First-principles data

## Ba2ZrTiO6 (space group P4/mmm)
DFT (PBEsol) results
atomic volume: 13.6 Å³/atom

## HfSSe (space group P63mc, no. 186)
PBE+D3(BJ) results
remark: doubtful
atomic volume: 23.2 Å³/atom

## AgIn (space group P-6m2, no. 187)
DFT (PBEsol) results
atomic volume: 19.8 Å³/atom

## Pb4SSeTe2 (space group C2/m, no. 12)
DFT (PBE) results
atomic volume: 31.8 Å³/atom

## orthorhombic tridymite (SiO2) (space group C2221, no. 20), uniaxially strained by -1.2% along [100]
DFT (PBE) results
atomic volume: 15.5 Å³/atom
lab value: unstrained SiO2 (C2221): volume = 15.08 Å³/atom (diffraction)

## Na3Cl2Br (space group P-6m2, no. 187), (0001)-plane biaxial strain: -1.5%
SevenNet-0 (machine-learned potential) results
atomic volume: 24.2 Å³/atom

## Si2GeO6 (space group C222, no. 21)
DFT (PBE) results
atomic volume: 14.9 Å³/atom

## LaSb2AlO6 (space group R3, no. 146), 7.5 GPa
DFT (PBEsol) results
atomic volume: 12.8 Å³/atom

## Cu2SiO3 (space group Cmc21, no. 36)
SevenNet-l3i5 (machine-learned potential) results
atomic volume: 12.6 Å³/atom

## ordered TaAs1.5P0.5 (space group Cm, no. 8), uniaxially strained by +2% along [001]
DFT (PBEsol) results
atomic volume: 17.4 Å³/atom

## ordered Ta0.5Nb0.5C (space group P4/mmm, no. 123)
PET-MAD-S 1.6 (machine-learned potential) results
atomic volume: 11.2 Å³/atom

## Cd3Zn3C2S2 (space group Cmm2, no. 35)
DFT (PBE) results
atomic volume: 18.0 Å³/atom

## hcp Ni (space group P63/mmc), spins ferromagnetic
DFT (PBE) results
atomic volume: 10.8 Å³/atom
lab value: Ni (Fm-3m): volume = 10.94 Å³/atom (diffraction)

## SnGeO4 (space group Cmmm), +2% biaxial strain in the (001) plane
PET-OMat-S (machine-learned potential) results
atomic volume: 11.5 Å³/atom

## Fe3Co4Pt (space group I4/mmm, no. 139)
DFT-LDA results
atomic volume: 11.1 Å³/atom

## beta-Sn3N4 (space group P63/m), +3% biaxial strain in the (0001) plane
PBEsol+D3 results
atomic volume: 17.6 Å³/atom

## ordered Ag2Sb0.5As0.5 (space group P4mm, no. 99), uniaxially strained by -1.5% along [100]
PET-OMat-S (machine-learned potential) results
atomic volume: 20.4 Å³/atom

## rhombohedral boron subnitride B13N2, 8 GPa
DFT (r2SCAN) results
atomic volume: 6.9 Å³/atom
lab value: B13N2 (R-3m) at ambient pressure: volume = 7.00 Å³/atom (297 K, diffraction)

## ordered Cd0.8Hg0.2S (space group P63mc, no. 186)
PET-OMAD-S (machine-learned potential) results
atomic volume: 24.9 Å³/atom

## anhydrite (CaSO4) (space group Cmcm, no. 63), uniaxially strained by -0.8% along [100]
DFT (r2SCAN) results
atomic volume: 12.6 Å³/atom
lab value: unstrained CaSO4 (Cmcm): volume = 12.72 Å³/atom (diffraction)

## B2 NiAl (space group Pm-3m, no. 221), 8 GPa
PET-OMat-S (machine-learned potential) results
atomic volume: 11.5 Å³/atom
lab value: NiAl (Pm-3m) at ambient pressure: volume = 11.96 Å³/atom (diffraction)

## ordered W0.5Mo0.5O3 (space group P21, no. 4)
SevenNet-0 (machine-learned potential) results
atomic volume: 14.5 Å³/atom

## Cu2AuAl (space group Fm-3m, no. 225), 5 GPa
DFT (r2SCAN) results
atomic volume: 13.3 Å³/atom

## Ti3B2Si (space group P63/mmc, no. 194), (0001)-plane biaxial strain: +1.6%
DFT (PBEsol) results
atomic volume: 13.0 Å³/atom